| compound | symmetry | case | measured | functional | remark | result |
|---|---|---|---|---|---|---|
| C1 Si3 | Imm2, No. 44 | biaxial ε_∥ = -4.5%, (001) plane | - | hybrid DFT (HSE06) | - | volume 14 Å³/atom |
| Ag1 F6 Ge1 Tl1 | P312, No. 149 | ε_biax = -4.5% in the (0001) plane, all other strains zero | - | DD-r2SCANH | - | theoretical band gap 7.1 eV |
| Na4Zr2Se3S3 | Cm | - | - | DFT (r2SCAN) | without LO-TO splitting | top optical phonon 414 cm-1 |
| VMo3 | P4/mmm | - | - | MACE-MPA-0 (machine-learned potential) | - | volume 15 Å³/atom |
| O1 Sc1 Y3 | Pm-3m, No. 221 | - | - | DFT-PBEsol | - | lowest optical phonon at the zone centre (negative if imaginary) 142.1 cm⁻¹; electron-phonon coupling constant λ 0.775; electrons' mean free path at 300 K 2.504 nm |
| S3 Se2 Sn4 Sr1 | Immm, No. 71 | lattice fixed to that of SrPb4Se2S3 | - | GW (G0W0@HSE06) | - | theoretical smallest direct gap 0.755 eV |
| Al2 La2 S3 Se1 | Pm, No. 6 | - | - | DFT (r2SCAN) | - | volume 22 Å³/atom |
| YSc2GaN4 | Pm | on the lattice of YIn2GaN4 | - | hybrid DFT (HSE06) | - | mean distance to the nearest neighbour 2.075 Å; mean distance from the Sc site to its 4 nearest neighbours 2.129 Å |
| Ir1 O1 P1 Y1 | P4/nmm, No. 129 | - | - | DFT (r2SCAN) | - | density of states within about 0.2 eV of the Fermi level 0.215 states/eV per atom |
| Na2PtO2 | P-3m1 | - | - | DFT-PBEsol | - | density 5.615 g/cm³; mean distance to the nearest neighbour 2.266 Å; lattice constant a 3.451 Å; lattice constant c 7.830 Å; mean distance from the Pt site to its 6 nearest neighbours 2.165 Å |
| Ca3 In2 Sn1 | Cmmm, No. 65 | - | - | DFT (r2SCAN) | - | Drude plasma energy (mean over directions) 4.204 eV; resistivity times mean free path, ρλ (mean over directions) 26.12 10⁻¹⁶ Ω m² |
| C1 Ir1 V2 | R3m, No. 160 | +1% [11-20] uniaxial strain | - | PET-OMat-S (machine-learned potential) | without LO-TO splitting | top optical phonon 728 cm-1 |
| BiCrO3 (bismuth chromite) | R-3c, No. 167 | - | BiCrO3 (C2/c): volume = 11.78 Å³/atom (7 K, diffraction) | WC | not the ground state | volume 12 Å³/atom |
| two-layer pseudowollastonite (calcium metasilicate) | C2/c, No. 15 | biaxial ε_∥ = -1%, (001) plane | - | DFT-PBEsol | without LO-TO splitting | top optical phonon 1146 cm-1 |
| ZrTi3N2 | Imma | - | - | DFT-PBEsol | - | lowest optical phonon at the zone centre (negative if imaginary) 69.90 cm⁻¹ |
| L12 Mn3Ge | Pm-3m | +2.4% uniaxial strain along [001] | - | CHGNet 0.3.0 (machine-learned potential) | - | volume 12 Å³/atom |
| B3N2As | R32 | on the lattice of B3N2P | - | r2SCAN+rVV10 | - | mean distance to the nearest neighbour 1.548 Å; mean distance from the As site to its 3 nearest neighbours 2.005 Å |
| Pd | Fm-3m | +0.8% uniaxial strain along [111] | - | BLYP | - | resistivity times mean free path, ρλ (in the basal plane) 4.760 10⁻¹⁶ Ω m²; resistivity times mean free path, ρλ (along c) 5.199 10⁻¹⁶ Ω m²; energy relative to the unstrained cell 0.407 meV/atom; uniaxial stress, positive in tension 0.950 GPa |
| Nb1 Pt3 | Pm-3m, No. 221 | - | - | RPA@r2SCAN | - | energy of formation -0.6 eV/atom |
| B2PN | P-4m2 | - | - | LDA (VWN) | - | hole mass (harmonic mean over directions) 0.275 m_e |
| MgHfO3 (magnesium hafnate) | Cmcm, No. 63 | - | - | DFT (LDA) | - | theoretical band gap 3.3 eV |
| Mg2GeO4 (magnesium orthogermanate) | Imma, No. 74 | -1% [001] uniaxial strain | unstrained Mg2GeO4 (Fd-3m): highest zone-centre phonon = 777 cm⁻¹ (powder, Raman) | DFT (r2SCAN) | without LO-TO splitting | top optical phonon 803 cm-1 |
| Sr2Ag2SiGe | P4mm | - | - | HISS | - | density of states within about 0.2 eV of the Fermi level 0.504 states/eV per atom |
| post-perovskite magnesium metasilicate | - | -2% [010] uniaxial strain | unstrained MgSiO3 (R-3): highest zone-centre phonon = 802 cm⁻¹ (powder, 293 K, Raman spectroscopy) | DFT-PBEsol | without LO-TO splitting | top optical phonon 807 cm-1 |
| Co1 Fe2 Ir6 | P-31m, No. 162 | biaxial ε_∥ = +1.5%, (0001) plane | - | DFT-PBEsol | - | net moment 0.7 μB/atom |
| Al4 Cu1 Rh1 | R-3m, No. 166 | - | - | hybrid DFT (HSE06) | - | density of states within about 0.2 eV of the Fermi level 0.316 states/eV per atom |
| ordered Sn0.4Si0.2Ge0.4 | R3m, No. 160 | pressurized to 8 GPa | - | DFT-PBEsol | - | lowest optical phonon at the zone centre (negative if imaginary) 14.01 cm⁻¹ |
| As2 Co2 Ta1 | P-3m1, No. 164 | lattice fixed to that of TaCo2P2 | - | hybrid DFT (HSE06) | - | density of states within about 0.2 eV of the Fermi level 0.340 states/eV per atom |
| LaYPt2B2N2 | P4mm | - | - | hybrid DFT (HSE06) | - | theoretical band gap 0.0 eV |
| In1 Si1 | Cmcm, No. 63 | - | - | DFT (r2SCAN) | - | volume 22 Å³/atom |
| Al1 Cu3 Ni2 | P3m1, No. 156 | - | - | DFT (r2SCAN) | - | density of states within about 0.2 eV of the Fermi level 0.656 states/eV per atom; spin polarisation near the Fermi level -39.64 %; largest spin moment on one atom 0.575 μB |
| Cu2ZnPbSe4 | I-4 | at 2 GPa | - | DFT-PBEsol | - | lowest optical phonon at the zone centre (negative if imaginary) 52.17 cm⁻¹ |